Simulation summary

La₃RhPdPtSn₃ (P6̄) by r2SCAN -> modulus of rigidity (G) 44.8 GPa, elastic modulus 116 GPa, ν 0.30, calculated density 9.18 g/cm³, bulk modulus −V(∂P/∂V) 95.8 GPa, A^U 0.09
Y₂PdAu (P4/mmm) by r2SCAN -> imaginary part of the dielectric constant due to interband transitions at 0.5 eV 42, imaginary part of the dielectric constant due to interband transitions at 0.75 eV 19, imaginary part of the dielectric constant due to interband transitions at 1 eV 14, imaginary part of the dielectric constant due to interband transitions at 1.25 eV 12, imaginary part of the dielectric constant due to interband transitions at 1.5 eV 7.1, imaginary part of the dielectric constant due to interband transitions at 2 eV 4.0
BaSr₇Mn₃Ti₅O₂₄ (Cm) by r2SCAN+U -> single-crystal elastic constant C46 -1.2 GPa
KAsBr₃ (C2/m) by r2SCAN+rVV10 -> m*_DOS (electrons) 3.0 m_0, effective density of states at the conduction band edge at 300 K 1.3e+20 cm⁻³, CB1–CB2 separation 0.21 eV, effective mass of holes 3.2 m_0, valence band DOS mass 3.0 m_0, 300 K effective density of valence-band states N_V 1.3e+20 cm⁻³
BaSrAgAu (F4̄3m) by r2SCAN -> average QTAIM atomic volume of Ba 27.8 Å³, average QTAIM atomic volume of Sr 21.4 Å³, average QTAIM atomic volume of Ag 35.1 Å³, average QTAIM atomic volume of Au 38.5 Å³
MgHfIrGa (F-43m) by r2SCAN -> Hf 5d electron count per atom (filled states) 3.4, centre of gravity of the occupied Hf 5d states with respect to the Fermi energy -2.70 eV, Ir 5d electron count per atom (filled states) 8.1, centre of gravity of the occupied Ir 5d states with respect to the Fermi energy -2.88 eV, Ga 4s electron count per atom (filled states) 1.3, centre of gravity of the occupied Ga 4s states with respect to the Fermi energy -7.16 eV
Rb₂Pd₃ZrS₆ (Fmmm) by r2SCAN -> average QTAIM atomic volume of Rb 28.5 Å³, average QTAIM atomic volume of Pd 19.6 Å³, average QTAIM atomic volume of Zr 12.5 Å³, average QTAIM atomic volume of S 27.7 Å³
Cs2MoI2Cl4 (I4/mmm) by r2SCAN+U+rVV10 -> magnetic moment 0.00 Bohr magnetons per atom
double perovskite Sr2NiTeO6 (C2/m) by r2SCAN+U -> computed minimum direct band gap 2.96 eV, computed band gap including spin-orbit coupling 2.96 eV [observed: optical gap 3.71 eV (from a Tauc plot for direct transitions, at 298 K, by diffuse reflectance, on a powder), band gap 3.97 eV (powder, diffuse reflectance)]
K₄(Se₂)(SeH)₂ (C2/m) by HSE06 -> computed E_g 2.34 eV
MgCr₃O(PO₄)₃ (P2₁/m) by r2SCAN+U -> enthalpy of formation -2.50 eV/atom
NaSi₁₇ type-II silicon clathrate by r2SCAN -> orbital-resolved DOS at E_F for Si 3p (eV⁻¹ per Si atom) 0.091